DFT results

MoNbSi4Ti2 (Pmm2, orthorhombic); MS2; N(E) within ~0.2 eV of E_F 0.464 states/eV per atom
MoSSe, freestanding sheet, uniaxial strain of -0.75% in the sheet plane, transverse to the shortest primitive vector; GGA-PBEsol (remark: doubtful); ionization potential (IP) 6.04 eV
AgAlMo3Nb3 (Pmm2, orthorhombic), +2.4% strain along [010], no Poisson relaxation; DFT-LDA; N(E) within ~0.2 eV of E_F 1.105 states/eV per atom
potassium hexabromoselenate (Fm-3m, cubic), biaxially strained by -0.5% in the (001) plane; GGA-PBEsol (remark: doubtful); hole effective mass (harmonic mean over directions) 0.941 m_0
PrTiO2S (P4/mmm); LAK (remark: not the ground state); calculated bandgap 0.00 eV
Se4SnW (P-6m2, hexagonal); GGA-PBE (remark: doubtful: it includes the strain energy of another functional's geometry); ΔH_f -0.19 eV/atom
TaNbO4 (Pmmm), -1.2% uniaxial strain along [010]; GGA-PBEsol (remark: doubtful); E_strained − E_unstrained 2.504 meV atom⁻¹
Hf3S5Se, freestanding sheet; optB88-vdW; calculated bandgap 0.96 eV
Cd2Pb (P63/mmc, hexagonal), pressure: 6 GPa; GGA-PBEsol; V/N 22.7 Å³/atom
LAO (I4/mcm, tetragonal); GGA-PBE (remark: without LO-TO splitting); highest phonon wavenumber at q = 0 (without LO–TO splitting) 730 1/cm
rhombohedral aluminium carbide (R-3m, rhombohedral), under uniaxial strain of +1.2% in the [1-100] direction; MACE-MPA-0 (machine-learned potential); V/N 11.7 Å³/atom; vs experimental value: unstrained Al4C3 (R-3m): volume 11.42 Å³/atom (diffraction)
CGeSi4 (P3m1, trigonal); r²SCAN; N(E) within ~0.2 eV of E_F 0.040 states/eV per atom